First-principles data

TaMo (C2/m, #12) | PET-OMAD-S (machine-learned potential) | volume: 16 Å³ per atom
LaTaSbO<sub>6</sub> (P312, #149) | PBEsol | volume: 14 Å³ per atom
cesium indium bismuth iodide (Cs2InBiI6) (R3, rhombohedral) | PBEsol | volume: 47 Å³ per atom
barium iron lead sulfide (Ba2FePbS6) (P4/mmm, tetragonal) | MACE-MPA-0 (machine-learned potential) | volume: 25 Å³ per atom
Pt<sub>7</sub>AuSn (Imm2, #44) | PBEsol | volume: 16 Å³ per atom
Co<sub>4</sub>Pd<sub>3</sub>Ni<sub>3</sub> (P3m1, #156), uniaxial [11-20] strain of -1% | PBEsol | volume: 12 Å³ per atom
Sr<sub>2</sub>Y<sub>2</sub>CuAgO<sub>8</sub> (Amm2, #38) | MACE-MPA-0 (machine-learned potential) | volume: 14 Å³ per atom
Mg<sub>2</sub>Y<sub>3</sub> (P4/mmm, #123), at 4.5 GPa | r2SCAN | volume: 26 Å³ per atom
TaAlCo3Cu (R3m) | PET-OMat-S (machine-learned potential) | volume: 12 Å³ per atom
LiFePb<sub>2</sub>O<sub>6</sub> (I4/m, #87) | PBEsol | volume: 11 Å³ per atom
Ba<sub>6</sub>MoWO<sub>12</sub> (R-3, #148), -1% (10-10) biaxial strain | PET-MAD-S 1.6 (machine-learned potential) | volume: 18 Å³ per atom
C<sub>24</sub>H<sub>12</sub>B<sub>2</sub>N<sub>4</sub>S<sub>4</sub> (P-1, #2), at 0.5 GPa | rVV10 | volume: 12 Å³ per atom [experimental value: C24H12B2N4S4 (P-1) at ambient pressure: volume 12.65 Å³/atom (173 K, diffraction)]
Fe4PtNi (Cmmm), +0.8% biaxial strain in the (001) plane | PBEsol | volume: 12 Å³ per atom
Ti<sub>2</sub>TaCu<sub>6</sub> (P6/mmm, #191), at 6 GPa | PET-OMAD-S (machine-learned potential) | volume: 13 Å³ per atom
IrBi2 (C2/m) | TM | volume: 25 Å³ per atom
Ge<sub>5</sub>Si<sub>5</sub>C<sub>4</sub> (R3m, #160), at 6 GPa | PBEsol | volume: 14 Å³ per atom